crystal  symmetry  system  theory  remark  magnetic moment [Bohr magnetons per atom]  experimental value
HfVN₂  P4/mmm  spins ferromagnetic  r2SCAN+rVV10  doubtful  0.51  -
TaRuO₄  P2₁/c  -  LDA  -  0.00  -
RuCo3N  C2  -  HSE06  -  1.20  -
olivine LiFeAsO₄  Pnma  -  LDA  not the ground state  0.57  -
TaNbMo₂Ir₄Si₄  Pm  -0.8% biaxial strain in the (001) plane  PBEsol  -  0.06  -
GaFeO₃  Pm3̄m  -  PBEsol  -  0.51  GaFeO3 (orthorhombic Pc2_1n, Pna21): saturation moment per atom 0.09 μB (ceramic, 5 K, vibrating sample magnetometry)
CoFe  P6̄m2  -  r2SCAN  -  2.32  CoFe (Pm-3m): saturation moment per atom 2.5 μB (0 K)
monoclinic Cr₃Se₄  -  +2% uniaxial strain along [010], other dimensions held  MS2  -  1.43  -
IrMnSb  F4̄3m  on the lattice of NiMnSb  PBEsol  -  1.00  unstrained IrMnSb (C1_b half-Heusler, F-43m): saturation moment per atom 1.27 μB
NaLiMnF₄  P4₁22  -  r2SCAN  -  0.00  -
MoFe2B4  Immm  +1.5% uniaxial strain along [001]  LDA (VWN)  -  0.19  -
MnCoSe  F4̄3m  on the lattice of MnCoTe  PBE  -  1.32  -
B2 NiGa  -  on the lattice of NiAl  revTPSS  -  0.00  -
BaCrSb₂  I4/mmm  -2.25% uniaxial strain along [001]  PBEsol  -  0.00  -
LiFePO₄  R3̄  +4.5% biaxial strain in the (0001) plane  LAK  not the ground state  0.00  unstrained LiFePO4 (orthorhombic olivine, Pnma): saturation moment per atom 0.6286 μB (single crystal, in a saturating field, 5 K, pulsed-field magnetization)
LaMnGa2  P4/mmm  +1.2% biaxial strain in the (001) plane  PBEsol  -  0.79  -
MgZnFe₄O₈  R3m  -  PBE+U  -  0.71  Mg0.5Zn0.5Fe2O4 (alloy, Fd-3m): saturation moment per atom 0.7 μB
AgCuCr2Se4  Cm  +2% biaxial strain in the (001) plane  LDA  -  0.75  -
Ca₄ZrMn₃O₁₂  Amm2  -  PBE+U  -  0.15  -
Cr₂SeTe  Pmn2₁  +2.4% uniaxial strain along [100], other dimensions held  LDA  -  0.00  -
MnFePt₂Ni₄  C2/m  +1.5% uniaxial strain along [001]  PBE  -  1.22  -
BiFeO₃  R3c  -1.5% biaxial strain in the (0001) plane  HSEsol  not the ground state  1.00  BiFeO3 (perovskite): saturation moment per atom 0.01 μB (in a saturating field, 5 K, weak ferromagnetism of canted antiferromagnet, epitaxial film, SQUID magnetometry)
TaTiCo₆Al₄  Pmm2  -1.5% biaxial strain in the (001) plane, other dimensions held  PBE  -  0.25  -
PdCo₂  C2/m  -  LDA  -  1.25  -